Computed values

| crystal | symmetry | system | functional | remark | calculated energy band gap [eV] | experiment |
|---|---|---|---|---|---|---|
| SrPtF6 | Fm-3m | - | DSH | - | 9.26 | - |
| NiAu4Cu3 | Pmmm | - | HSE06 | - | 0.00 | - |
| VNiCl4I2 | C2/m | - | r2SCAN+rVV10 | - | 0.00 | - |
| C14H14N4O4 | P-1 | at 2 GPa | HSEsol | - | 3.03 | - |
| GdNiPd3In | R3m | - | MGGAC | - | 0.00 | - |
| InBAl2N4 | P3m1 | - | evGW0@r2SCAN | - | 2.42 | - |
| Ir3Zn4 | R-3m | - | PBEsol+SOC | - | 0.00 | - |
| ZrPt4S4Se6 | P3m1 | - | rev-vdW-DF2 | - | 0.00 | - |
| Ti3Ga | I4/mmm | - | r2SCAN-L | - | 0.00 | - |
| chalcopyrite ZnGeAs2 | - | +1% equibiaxial strain in (100) | PBEsol | doubtful: the gap is so narrow that the bands may be crossed or inverted | 0.08 | unstrained ZnGeAs2 (chalcopyrite, I-42d): band gap = 1.15 eV (300 K) |
| Cd2Sn2Se3Te | Amm2 | fixed Pb2Sn2Se3Te cell | r2SCAN+rVV10 | - | 0.00 | - |
| hexagonal Li3Sb | - | (0001) in-plane biaxial strain of +3.6%, no out-of-plane cell relaxation | PBE0@PBE | - | 1.70 | unstrained Li3Sb (α, Na3As type, P63/mmc): band gap = 1.0 eV (thermal gap, approximate) |
| Na2GaI3 | C2/c | - | HSE06 | - | 3.37 | - |
| Mo2Co | I4/mcm | - | HSEsol | - | 0.00 | - |
| Ga4SeS3 | Pm | - | rev-vdW-DF2 | - | 1.15 | - |
| cubic HfO2 | Fm-3m | - | HSE06 | - | 5.41 | HfO2 (phase not stated): band gap = 5.8 eV (approximate) |
| Mg2LaBiO6 | R3 | R3 order with 62% unlike pairs | HSE12s | - | 1.78 | - |
| HfTiFe3Sb2 | Cm | R3m atomic arrangement | PBEsol | - | 0.61 | - |
| Co3Ag2Cu2 | Cm | - | r²SCAN | - | 0.00 | - |
| Ca2Ge3O8 | C2/m | - | PBEsol | - | 3.13 | - |
| ZnIn2SnAs4 | I-42m | - | HSE06 | - | 0.55 | - |
| MgSrCaFeO6 | F-43m | - | HSE06 | - | 0.00 | - |
| C24H56BiI9N4 | P-1 | +3% [010] uniaxial strain | HISS | - | 3.13 | unstrained C24H56BiI9N4 (P-1): optical gap = 1.58 eV (absorption onset) |
| PbSnSe2 | Amm2 | - | HSE06@PBE | - | 0.80 | - |